Simulation summary

At the r²SCAN, from the Fermi surface level, TiB [Cmcm] shows a mean free-carrier plasma frequency ωpl of 4.73 eV.

At the r²SCAN+rVV10 level, AgAlCl₄ (silver tetrachloroaluminate) [I4̄2m] shows a density of 3.02 g/cm^3 and a crystal binding energy relative to isolated atoms of 3.48 eV atom⁻¹.

According to r2SCAN, SrPt₂B₂C [I4/mmm] has a ΔEf of -0.56 eV atom⁻¹.

In experiments on SrBPO5 (P3121), the volume is 11.54 Å³/atom (diffraction). According to r²SCAN+rVV10, SrBPO₅ (strontium borophosphate) [P3₁21] has a mean atomic volume of 11.4 Å^3/atom.

According to a learned potential, harmonic, on a structure that the potential relaxed and DFT didn't, GeSb₂O₅ [C2/c] has a lowest Γ-point optical phonon frequency from a machine-learned potential (negative if imaginary) of 26 cm^-1, a highest zone-centre mode wavenumber from an ML force field neglecting LO/TO splitting of 905 cm^-1, a lowest cell-doubling zone-boundary phonon frequency (MLIP, imaginary modes shown as negative) of 16 cm^-1 and a highest phonon wavenumber calculated with a machine-learning force field of 910 cm^-1.

According to r2SCAN, CsZn₄P₃ [P4/mmm] has an εs of 22.0.

According to r2SCAN, BaCaNb₄O₈ [P2/c] has a mean atomic volume of 13.4 Å^3/atom.

At the PET-MAD, in a cluster expansion on structures that the potential relaxed and DFT didn't level, Pt₂Zn [I4/mmm] shows a cluster-expansion ordering energy based on a machine-learned interatomic potential of 26 meV per atom.

At the r2SCAN level, ordered Cs₀.₅Rb₀.₅H [P4/mmm] shows a net spin moment of 0.00 Bohr magnetons per atom.

According to r²SCAN+rVV10, BaLa₃SnSe₃ [Pm3̄m] has a ΔEf of -1.97 eV atom⁻¹.

Experiment gives Cs2SeO4 (Pnma) a volume of 21.58 Å³/atom (diffraction). According to r2SCAN, β-K2SO4-type cesium selenate has a mean atomic volume of 21.8 Å^3/atom.

Experimentally, GaSeBr (phase not stated) has a density of 3.96 g/cm³. According to HSE06+D3, GaSeBr [R3m] has a calculated minimum vertical gap between the valence and conduction bands of 2.72 eV and a density of 4.77 g/cm^3.

Measurements on GeS2 (Fdd2) find a volume of 24.82 Å³/atom (diffraction). According to r²SCAN+rVV10, orthorhombic GeS2 [Fdd2] has a mean atomic volume of 25.4 Å^3/atom.

According to HSE06, TlAlO2 [Fd-3m] has a calculated minimum vertical gap between the valence and conduction bands of 3.69 eV and a density of 6.80 g/cm^3.

According to r²SCAN+rVV10, Na₂LiAgTe₂ [Pmc2₁] has a mean atomic volume of 24.0 Å^3/atom.

According to HSE06, NaAgBi2S4 [C2] has a calculated electronic band gap of 1.56 eV.